compound & space group & system & functional & result & lab value \\
\hline
KRhS₂ & P3̄m1 & - & DFT-r2SCAN & frequency of the lowest Γ-point optical mode (negative values denote imaginary frequencies) 106.5 1/cm & - \\
LuGa₃Al₂ & P3̄m1 & - & DFT-PBEsol & frequency of the lowest Γ-point optical mode (negative values denote imaginary frequencies) 75.06 1/cm; phonon resistivity ρph perpendicular to c at T = 300 K 13.62 μΩ-cm; phonon-induced electrical resistivity in the c direction at 300 K 24.48 μΩ-cm; electron-phonon coupling constant λ 0.317; electronic mean free path ℓ at 300 K 14.53 nm & - \\
HfS & I41md & -1% biaxial strain in the (001) plane & MACE-MPA-0+D3(BJ) (machine-learned potential) & frequency of the lowest Γ-point optical mode (negative values denote imaginary frequencies) 98.79 1/cm & - \\
BaAgSn3 & I4mm & on the lattice of BaCuSn3 & DFT-r2SCAN & frequency of the lowest Γ-point optical mode (negative values denote imaginary frequencies) 57.20 1/cm & - \\
2H-VS2 & P63/mmc & - & rVV10 & frequency of the lowest Γ-point optical mode (negative values denote imaginary frequencies) 28.90 1/cm & - \\
NbNi₂Cu & P4/mmm & at the lattice parameters of NbIr₂Cu & DFT-PBEsol & frequency of the lowest Γ-point optical mode (negative values denote imaginary frequencies) 91.07 1/cm & - \\
Cs₃RbLi₂P₂ & Pm & -3% strain applied along the [100] axis & DFT-PBEsol & frequency of the lowest Γ-point optical mode (negative values denote imaginary frequencies) 38.86 1/cm & - \\
AlB₃N₄ & P4̄m2 & - & DFT-HSE06 & frequency of the lowest Γ-point optical mode (negative values denote imaginary frequencies) 292.1 1/cm & - \\
AlInGa₂N₂As₂ & Pm & +4.5% (001) biaxial strain, out-of-plane dimension fixed & DFT-r2SCAN & frequency of the lowest Γ-point optical mode (negative values denote imaginary frequencies) 85.09 1/cm & - \\
Cd₄Zn₃S₇ & R3m & - & Stillinger-Weber (force field) & frequency of the lowest Γ-point optical mode (negative values denote imaginary frequencies) 36.27 1/cm & - \\
wolframite-type MgMoO4 & P2/c & -1.2% biaxial strain in the (001) plane & DFT-r2SCAN & frequency of the lowest Γ-point optical mode (negative values denote imaginary frequencies) 113.3 1/cm; orientationally averaged electronic relative permittivity εr,∞ 4.548; zero-frequency electronic refractive index (directional average) 2.133 & unstrained MgMoO4 (C2/m): refractive index = 1.82 (powder, at 589 nm, least principal value, grain immersion in white light) \\
Zr₂PdAl₃ & R3̄m & - & HISS & frequency of the lowest Γ-point optical mode (negative values denote imaginary frequencies) 125.3 1/cm & - \\